W$_{3}$P in I$\bar{4}$2m, No. 121 / DFT-PBEsol / density of states within about 0.4 eV of the Fermi level 0.593 states/eV per atom
LiSn$_{2}$B$_{4}$ in Amm2, No. 38 / rev-vdW-DF2 / formation energy 0.44 eV/atom
η-carbide Mo$_{3}$Mn$_{3}$C / DFT-PBE / calculated gap between filled and empty bands at the mesh's k-points, which can be wider than the band gap (0 if under 0.1 eV) 0.00 eV
MnCoSn$_{2}$O$_{6}$ in R3, No. 146, -2.4% equibiaxial strain in (0001) / rigid-ion Morse (force field) / energy relative to the unstrained cell 12.18 meV/atom / mean in-plane stress, positive in tension -7.176 GPa
ordered Hf$_{0.4}$Ti$_{0.6}$N in R$\bar{3}$m, No. 166, +2% equibiaxial strain in (0001) / DFT-PBE / calculated band gap 0.00 eV
CuCl2, sheet / PBEsol+U (remark: doubtful: it relaxed to a cell whose proportions differ from the given one's by over 8%) / electron affinity 6.04 eV
MnCrGa$_{2}$ in Fm$\bar{3}$m, No. 225 / MACE-MPA-0 (machine-learned potential) / bulk modulus 92 GPa
VO$_{2}$ in I4/m, No. 87, AFM, alternating (001) planes / DFT-PBE / magnetic moment 0.00 μB/atom
ZnGeN$_{2}$ in R3m, No. 160, at 12 GPa / DFT-PBEsol / lowest optical phonon at the zone centre (negative if imaginary) 110.7 cm⁻¹
olivine-type MgAl$_{2}$S$_{4}$, +0.75% equibiaxial strain in (010) / DFT-PBEsol / calculated band gap 2.91 eV [expt.: MgAl2S4 (Pnma): optical gap 4.33 eV (at 13 K, by optical absorption, on a single crystal)]
Mo$_{12}$Pt$_{2}$AgAl in P2/m, No. 10 / EAM (force field) / volume 16.3 Å³/atom
CuCd$_{4}$As$_{3}$ in P$\bar{6}$m2, No. 187 / rev-vdW-DF2 / density of states within about 0.2 eV of the Fermi level 0.325 states/eV per atom
MgZn$_{3}$S$_{2}$Se$_{2}$ in P3m1, No. 156, at 2 GPa / PBE+D3(BJ) / hole mass (harmonic mean over directions) 0.354 m_e
SiCO4 in Cmmm / GW (G₀W₀@PBE) / calculated smallest direct gap 4.139 eV
WMoS$_{3}$Se in Cm, No. 8, -3% equibiaxial strain in (100) / GFN1-xTB (tight binding) (remark: doubtful) / electron effective mass 0.74 m_e
ordered Ge$_{0.375}$Si$_{0.625}$ in Pmm2, No. 25, +3% equibiaxial strain in (001) / AM05 / volume 21.9 Å³/atom
Au2MnO3 in Pmmn / DFT-r2SCAN / largest spin moment on one atom 4.510 μB
Ni$_{3}$Al$_{4}$ in C2/m, No. 12 / DFT-PBEsol / density of states within about 0.2 eV of the Fermi level 0.492 states/eV per atom
LaAs2FeO6 in R3m / PET-OMat-S (machine-learned potential) / bulk modulus 68 GPa
MoTe$_{2}$, two-dimensional (2D) nanosheet, in-plane ε$_{xx}$ = ε$_{yy}$ = +1.2% / DFT-PBEsol (remark: without LO-TO splitting) / highest zone-center phonon 294 cm-1
InScO$_{3}$ in P6$_{3}$/mmc, No. 194, -0.75% equibiaxial strain in (0001) / DFT-PBEsol / calculated band gap 2.49 eV
CoPtNi$_{2}$ in Pmmm, No. 47 / DFT-PBE / density of states within about 0.2 eV of the Fermi level 1.264 states/eV per atom / mean Fermi velocity 2.515 10⁵ m/s / spin polarisation near the Fermi level -69.14 % / largest spin moment on one atom 1.849 μB
InGaAsBi in Pmm2, No. 25, same cell size and shape as InGaAsSb / DFT-PBE / shear modulus (Hill average) 19.61 GPa / Young's modulus (Hill average) 52.27 GPa
HfWTi3C5 in R3m / DFT-PBE / density of states within about 0.2 eV of the Fermi level 0.237 states/eV per atom
corundum-type Ti2O3 in R-3c, +1% biaxial strain in the (10-10) plane / LDA (VWN) / calculated band gap 0.00 eV [expt.: unstrained Ti2O3 (α, R-3c): band gap 0.1 eV (approximate value)]
BaAgBi in P6$_{3}$/mmc, No. 194, at 1 GPa / mBJ (remark: doubtful: so small a gap may close between the k-points) / calculated band gap 0.04 eV
berlinite-type BPO$_{4}$ / PBE0@PBE / calculated smallest direct gap 10.19 eV
InSc$_{2}$Al$_{3}$N$_{6}$ in Amm2, No. 38 / PET-OMAD-S+D3(BJ) (machine-learned potential) (remark: without LO-TO splitting) / highest zone-center phonon 693 cm-1
CsLaMnO$_{4}$ in P4/nmm, No. 129 / PBE+U / magnetic moment 0.43 μB/atom
Li$_{2}$Ca in Fd$\bar{3}$m, No. 227 / DFT-PBEsol / volume 27.2 Å³/atom [expt.: volume 28.94 Å³/atom (diffraction)]
ZrTaNb$_{2}$N$_{4}$ in P$\bar{6}$m2, No. 187 / PET-MAD-S 1.6 (machine-learned potential) / formation energy -1.48 eV/atom
BaSr$_{2}$MgGe$_{2}$O$_{8}$ in P$\bar{3}$m1, No. 164, -4.5% equibiaxial strain in (0001) / DFT-PBE / lattice constant a 5.428 Å / lattice constant c 7.316 Å / density 5.427 g/cm³ / mean distance to the nearest neighbour 1.943 Å / shortest distance from Ba to its first shell of neighbours 2.828 Å / longest distance from Ba to its first shell of neighbours 2.828 Å